* K2Na2OsO6 (space group C2/m): r²SCAN calculated least direct gap with spin-orbit coupling 1.54 eV
* rhombohedral CsTl2PBr6 (space group R3m): r2SCAN+rVV10 electron density of states mass 0.82 m_e, effective density of conduction states at 300 K 1.9e+19 per cm³, distance to the next conduction band 0.30 eV, hole mass 1.4 m_e, hole density of states mass 4.0 m_e, effective density of valence states at 300 K 2e+20 per cm³
* rhombohedral ZnMnSe2 (space group R3m): r²SCAN magnetic moment 0.00 μB per atom
* orthorhombic C8H5KO4 (space group Pca21): HSE calculated least direct gap 4.70 eV, calculated band gap with spin-orbit coupling 4.68 eV
* rhombohedral CaIn2As2 (space group R-3m): r2SCAN with spin–orbit coupling valence spin splitting 0.00 meV, valence spin splitting coefficient α 0.00 eV Å, conduction spin splitting 0.00 meV, conduction spin splitting coefficient α 0.00 eV Å
* K2NpGeSe4 (space group P2/m): r2SCAN+rVV10 shifted to the HSE06 gap refractive index at long wavelengths 2.65, electronic permittivity 7.01, refractive index at 589 nm 2.97, birefringence at long wavelengths 0.419, birefringence at 589 nm 0.826, onset of direct absorption at 1 per μm 1.46 eV
* monoclinic CaMnF5 (space group C2/c): r2SCAN+U gap slope with pressure -12.7 meV/GPa, calculated gap slope with log volume 0.95 eV, calculated least direct gap slope with log volume 0.41 eV, log moment slope with log volume 0.12, hydrostatic bulk modulus 75.2 GPa
* hexagonal RhPtSn (space group P63/mmc): r²SCAN electrons per atom (filled shells, Rh 4d) 8.5, band centre from the Fermi level (filled shells, Rh 4d) -2.44 eV, electrons per atom (filled shells, Pt 5d) 9.1, band centre from the Fermi level (filled shells, Pt 5d) -3.20 eV, electrons per atom (filled shells, Sn 5s) 1.3, band centre from the Fermi level (filled shells, Sn 5s) -8.52 eV
* tetragonal AgPb4O4Cl (space group P4/n): r2SCAN+rVV10 bulk over shear modulus 1.61, longitudinal sound speed 2.32 km/s, transverse sound speed 1.35 km/s, mean sound speed 1.50 km/s, Debye temperature 162 K, minimum lattice thermal conductivity 0.37 W/(m K)
* VSb4O12 (space group P1): r2SCAN+U hole mass (at 15° from the normal to the bc plane) 8.9 m_e, hole mass (at 15° from b) 12 m_e, hole mass (at 5° from the normal to the ab plane) 23 m_e
* orthorhombic MnF4 (space group Cmce): HSE calculated band gap 2.96 eV
* orthorhombic Hf2Zn3Ga3 (space group Pmmm): r²SCAN electrons per atom (filled shells, Ga 4p) 2.5, band centre from the Fermi level (filled shells, Ga 4p) -3.75 eV
* TaNi2Se2S (space group P21/m): r2SCAN+rVV10 mean interband ε2 from 800 to 2500 nm 9.7
* triclinic Ba4ZrN4 (space group P-1): r2SCAN shifted to the HSE06 gap calculated onset above band gap 0.23 eV, onset of direct absorption at 10 per μm 2.79 eV, direct absorption at 589 nm 1.1 per μm, efficiency of an ideal solar cell 0.5 μm thick by direct absorption 21.0 %
* monoclinic C12H14Cl2N2O2 (space group C2/c): r2SCAN+rVV10 hole mass (at 8° from the normal to the ab plane) 2.4 m_e, hole mass (at 8° from a) 6.7 m_e, hole mass (along b) 44 m_e
* orthorhombic LaY3Pt2 (space group Pmc21): r²SCAN elastic constant (C44) 10.1 GPa, elastic constant (C55) 25.4 GPa, elastic constant (C66) 28.0 GPa
* hexagonal Ni2AsSe2 (space group P63/mmc): r2SCAN+rVV10 mean Bader charge (Ni) 0.30 e, mean Bader charge (As) -0.01 e, mean Bader charge (Se) -0.29 e
* Heusler DyPd2Sn: r²SCAN electrons per atom (filled shells, Sn 5p) 2.9, band centre from the Fermi level (filled shells, Sn 5p) -3.08 eV
* cubic PdAuZnIn (space group F-43m): r²SCAN electrons per atom (filled shells, In 5s) 1.3, band centre from the Fermi level (filled shells, In 5s) -6.73 eV, electrons per atom (filled shells, In 5p) 2.7, band centre from the Fermi level (filled shells, In 5p) -3.91 eV
* monoclinic C16H12 (space group P21/c): r2SCAN+rVV10 nearest neighbours (C–H) 1.08 Å, nearest neighbours (C–C) 1.34 Å
* TaSe2 (space group C2/m): r2SCAN+rVV10 volume 22.1 Å³ per atom; vs experimental value: TaSe2 (P63/mmc): volume 21.75 Å³/atom (diffraction)
* Sr3AlTi2O9 (space group P-3m1): HSE calculated gap of one spin 4.37 eV
* monoclinic Pr2Co6Al19 (space group C2/m): r²SCAN nearest neighbours (Co–Al) 2.31 Å, nearest neighbours (Pr–Al) 3.05 Å
* tetragonal Ti3In (space group I4/mmm): r²SCAN states at the Fermi level per eV per atom of its element (Ti 3d) 0.68, states at the Fermi level per eV per atom of its element (In 5s) 0.010, states at the Fermi level per eV per atom of its element (In 5p) 0.27